According to PET-MAD-S 1.6 (machine-learned potential), ordered Zr$_{0.5}$Ti$_{0.5}$N (space group R$\bar{3}$m, rhombohedral) (ε$_{biax}$ = +1.6% in the (0001) plane, all other strains zero) has an elastic strain energy of 8.775 meV per atom and a mean in-plane stress (negative in compression) of 7.841 GPa. According to PBE+D3(BJ), Sr$_{2}$CuO$_{2}$Br$_{2}$ (space group I4/mmm, tetragonal) has an electronic DOS in a window of about ±0.2 eV centered on the Fermi energy of 0.132 states/eV per atom. According to HSEsol, PbTiO$_{2}$Se (space group Pmm2, orthorhombic) has a calculated electronic band gap of 0.26 eV. According to DFT-PBE, ordered Sc$_{0.5}$Ga$_{0.5}$N (space group C2/m, monoclinic) has a calculated electronic band gap of 1.50 eV. According to DFT-PBE, a sheet of Hf2ZrS2Se4 (+2% biaxial strain in its plane) has a VBM depth below vacuum of 5.89 eV. According to MS2, gallium(III) phosphate (GaPO$_{4}$) (space group I$\bar{4}$, tetragonal) (remark: doubtful) has a direction-averaged hole mass m$_{h}$ (harmonic mean) of 4.763 m₀. According to DFT-PBEsol, SrFe$_{2}$SnO$_{6}$ (space group P4/mmm, tetragonal) (external pressure of 1.5 GPa) has a magnetic moment per atom of 0.66 Bohr magnetons per atom. According to DFT-PBEsol, PtCuIn (space group F$\bar{4}$3m, cubic) has an average volume per atom of 17.3 Å³ per atom. At the DFT (r2SCAN) level, ordered AlTe$_{0.5}$S$_{0.5}$ (space group Fmmm, orthorhombic) (external pressure of 2 GPa) shows a longest S–neighbour distance in the first coordination sphere of 2.248 Å and a (V − V$_{0}$)/V$_{0}$ of -6.691 %. According to DFT-PBEsol, hexagonal close-packed elemental magnesium has a volumetric mass density of 1.794 g cm⁻³, an average distance from each atom to its closest neighbor of 3.168 Å, a lattice parameter a of 3.168 Å, a length of lattice vector c of 5.177 Å and a Mg-site bond length averaged over the 12 nearest neighbours of 3.169 Å. In the lab, Mg (P63/mmc) shows a density of 1.74 g/cm³ (hex) and a = 3.21, c = 5.21 Å (hcp, 298 K). According to DFT-PBE, TiCrAlC (space group P-3m1) (+1% biaxial strain in the (0001) plane) has an average volume per atom of 12.6 Å³ per atom. At the DFT-PBE level, Dy$_{2}$Ni$_{3}$Si$_{6}$ (space group Cmmm, orthorhombic) shows a lattice parameter a of 9.233 Å, a b of 10.38 Å and a length of lattice vector c of 3.679 Å. According to Tersoff (force field), ordered Ge$_{0.8}$Si$_{0.2}$ (space group Imma, orthorhombic) ((010) plane strained biaxially by -1%) has an average volume per atom of 21.7 Å³ per atom. At the PET-OMAD-S (machine-learned potential) level, WRu$_{2}$ (space group Fd$\bar{3}$m, cubic) shows a ΔH$_{f}$ of 0.37 eV/atom. At the MACE-MPA-0 (machine-learned potential) level, In$_{3}$Ag$_{5}$O$_{4}$ (space group Cmmm, orthorhombic) (remark: doubtful: it relaxed to a cell whose proportions differ from the given one's by over 8%) shows a ΔH$_{f}$ of -0.57 eV/atom. According to r²SCAN+D3(BJ), gallium monotelluride (GaTe) (space group R3m, rhombohedral) (remark: doubtful: it includes the strain energy of another functional's geometry) has a ΔH$_{f}$ of -0.41 eV/atom. Experimentally, GaTe (C2/m) has a formation enthalpy of -0.40835 eV/atom (298 K, calorimetry). According to DFT-PBEsol, GeSi$_{2}$N$_{4}$ (space group Pm, monoclinic) (external pressure of 4.5 GPa) has an average volume per atom of 10.9 Å³ per atom. At the SevenNet-l3i5 (machine-learned potential) level, E-phase TiNiSi ((010) plane strained biaxially by -0.5%) shows an average volume per atom of 13.2 Å³ per atom. Experimentally, unstrained TiNiSi (Pnma) has a volume of 13.19 Å³/atom (diffraction). According to PET-OMat-S (machine-learned potential), NaScZn$_{4}$As$_{4}$ (space group P2/m, monoclinic) has a softest optical mode frequency at q = 0 (negative if unstable) of 59.32 cm⁻¹. At the PBEsol+SOC level, a two-dimensional crystal of WMoS$_{2}$Se$_{2}$ shows a VBM depth below vacuum of 5.35 eV. At the MACE-MPA-0 (machine-learned potential) level, Nb$_{2}$NAsO (space group P2/m, monoclinic) (remark: doubtful: it relaxed to a cell whose proportions differ from the given one's by over 8%) shows an average volume per atom of 19.1 Å³ per atom. According to DFT-PBEsol, Sr$_{2}$HfSnO$_{6}$ (space group I4/m, tetragonal) (remark: doubtful: it includes the strain energy of another functional's geometry) has a ΔH$_{f}$ of -2.93 eV/atom. According to rev-vdW-DF2, Ge$_{2}$Bi$_{2}$Te$_{5}$ (space group R3m, rhombohedral) ((0001) plane strained biaxially by +1.5%) (remark: doubtful: the gap is so narrow that the bands may be inverted) has an average electron effective mass of 0.24 m₀. According to DFT (LDA), a two-dimensional crystal of Sn$_{2}$SiGeSe$_{8}$ has a calculated minimum direct band gap of 0.296 eV. According to DFT-PBE, FeCoNi$_{2}$ (space group Fm$\bar{3}$m, cubic) has an electronic DOS in a window of about ±0.2 eV centered on the Fermi energy of 1.710 states/eV per atom, an average band velocity magnitude at E$_{F}$ of 1.994 10⁵ m/s, a spin polarisation of the electronic states near the Fermi level of -81.45 % and a highest spin moment of any atom of 2.700 μ_B. At the PBE+U level, Ag$_{5}$CoO$_{4}$ (space group Pmn2$_{1}$, orthorhombic) shows an average volume per atom of 15.6 Å³ per atom. At the DFT-PBE level, ordered Hf$_{0.5}$Zr$_{0.5}$O$_{2}$ (space group I4$_{1}$/a, tetragonal) (+0.5% [001] uniaxial strain) shows a calculated electronic band gap of 4.30 eV. At the PET-OMat-S (machine-learned potential) level, Mg2SSe (space group P3m1) shows a B$_{0}$ of 49 GPa. At the DFT-PBE level, AlCu (space group R$\bar{3}$m, rhombohedral) shows an average volume per atom of 14.0 Å³ per atom. In the lab, AlCu (C2/m) shows a volume of 14.03 Å³/atom (diffraction). At the DFT-PBE level, infinite-layer CaCoO$_{2}$ (space group P4/mmm, tetragonal) shows a lattice parameter a of 3.803 Å, a length of lattice vector c of 3.243 Å, a volumetric mass density of 4.638 g cm⁻³, an average distance from each atom to its closest neighbor of 2.051 Å, a shortest O–neighbor distance in the first coordination shell of 1.901 Å and a longest O–neighbour distance in the first coordination sphere of 1.901 Å. According to PW91, Y2InN3 (space group P-3m1) has an average volume per atom of 14.3 Å³ per atom. At the DFT-PBE level, strontium pyrotantalate (Sr$_{2}$Ta$_{2}$O$_{7}$) (space group Fd$\bar{3}$m, cubic) shows a volumetric mass density of 6.966 g cm⁻³, an average distance from each atom to its closest neighbor of 2.096 Å, a lattice parameter a of 10.74 Å and a Sr-site bond length averaged over the 2 nearest neighbours of 2.325 Å.